Calculations on Co2AuIn in P4/mmm, No. 123 with PBEsol yield a density of states N(E) averaged over approximately EF ± 0.2 eV of 1.288 states/eV per atom, an average electron speed at the Fermi level of 1.757 10⁵ m/s, a spin polarisation of the electronic states near the Fermi level of -78.48 %, a Voigt–Reuss–Hill shear modulus of 56.45 GPa, a Hill-averaged Young's modulus of 152.5 GPa and an elastic constant C11 of 257.8 GPa.

Calculations on MgCdHg2Se4 in P3m1, No. 156 with PET-OMAD-S+D3(BJ) (machine-learned potential) yield a Voigt–Reuss–Hill shear modulus of 11.08 GPa, a Hill-averaged Young's modulus of 31.09 GPa, an elastic constant C11 of 69.31 GPa, an elastic constant C12 of 50.73 GPa, an elastic constant C13 of 40.11 GPa and an elastic constant C33 of 80.00 GPa.

Calculations on ZnAgGaSe2S in P1, No. 1 with PBEsol yield an atomic volume of 22.5 Å^3/atom.

Calculations on ZnHfN2 in I-42d with PBEsol yield an incompressibility of 154 GPa.

Calculations on YZnNS in R-3m, No. 166 with r2SCAN+D3(BJ) yield an E_form of -1.11 eV atom⁻¹.

With r2SCAN, we obtain for Li2Al2Se3Te in C2 a D_calc of 3.616 g/cm^3, a mean nearest-neighbour distance of 2.466 Å, a lattice parameter along the a axis of 12.42 Å, a unit cell dimension b of 5.950 Å, a lattice constant c of 6.067 Å and a conventional-cell β of 117.7 degrees.

With r2SCAN, we obtain for Ca2Sb2O7 in C2/m, No. 12 a D_calc of 4.077 g/cm^3, a mean nearest-neighbour distance of 1.952 Å, a lattice parameter along the a axis of 6.711 Å, a unit cell dimension b of 9.929 Å, a lattice constant c of 5.424 Å and a conventional-cell β of 100.9 degrees.

With optB88-vdW, we obtain for 2H-WSe2 in P6_3/mmc, No. 194 (remark: without LO-TO splitting) a highest Γ-point phonon frequency of 296 cm⁻¹. As measured, it has a highest zone-centre phonon of 310 cm⁻¹ (resonant Raman scattering).

Calculations on Pd5AuCu2 in I4/mmm, No. 139 with WC yield a theoretical bandgap energy of 0.00 eV.

Calculations on HfZr2Cu in P4/mmm, No. 123 (with the lattice vectors of HfZr2Ag) with PBEsol yield a ρ(300 K) of 41.0 uOhm cm.

Calculations on ordered In0.5Al1.5Ru in P4/mmm, No. 123 with OFR2 yield an E_form of -0.41 eV atom⁻¹.

Calculations on NbHfC in P3m1, No. 156 with RPA@r2SCAN yield an E_form of -0.62 eV atom⁻¹.

With r2SCAN, we obtain for ZrRuNiIn in F-43m, No. 216 an E_form of -0.40 eV atom⁻¹.

Calculations on CaY2Au3 in P4/mmm, No. 123 with r2SCAN yield a ρλ figure of merit for c-axis transport of 15.93 10⁻¹⁶ Ω m².

Calculations on Nb3Te in Pm-3n, No. 223 with r2SCAN yield an atomic volume of 18.3 Å^3/atom.

With SevenNet-0 (machine-learned potential), we obtain for Cd4SSe3 in Pmmm an atomic volume of 23.1 Å^3/atom.

Calculations on Nb2GaC MAX phase in P6_3/mmc, No. 194 (under biaxial strain of +1.6% in the (10-10) plane) with GAM yield a density of states N(E) averaged over approximately EF ± 0.2 eV of 0.412 states/eV per atom, a strain energy of 7.500 meV atom⁻¹ and a mean biaxial stress (tension positive) of 5.474 GPa.

Calculations on VP4 in C2/c, No. 15 (under biaxial strain of -2.4% in the (100) plane) with HSE06 (remark: without LO-TO splitting) yield a highest Γ-point phonon frequency of 535 cm⁻¹.

With HISS+SOC, we obtain for Pb3SnS2Se2 in Cmmm (at 2 GPa) an atomic volume of 26.2 Å^3/atom.

With PBEsol, we obtain for Sc6Ir3CuAg2 in Immm, No. 71 a density of states N(E) averaged over approximately EF ± 0.4 eV of 0.612 states/eV per atom, a Voigt–Reuss–Hill shear modulus of 42.30 GPa, a Hill-averaged Young's modulus of 114.9 GPa, a highest phonon frequency at q = 0 for the cell used in the calculation of 280.9 cm⁻¹, an E_mix (ref. Sc2IrCu and Sc2IrAg, both Fm-3m) of 0.790 meV atom⁻¹ and a Hill-averaged Poisson ratio of 0.359.

Calculations on D023 Pd3In (uniaxial [001] strain of +1%) with r2SCAN yield an atomic volume of 16.0 Å^3/atom.

Calculations on NiSiO3 in R-3, No. 148 (uniaxial [0001] strain of -2.25%) with SCAN yield a largest local spin magnetic moment μ_spin of 1.683 μB.

Calculations on Sr2Mg2HfScAu4 in C222 with LDA yield an E_form of -0.55 eV atom⁻¹.

With SG4, we obtain for MgPtAgIn in F-43m, No. 216 an atomic volume of 17.2 Å^3/atom.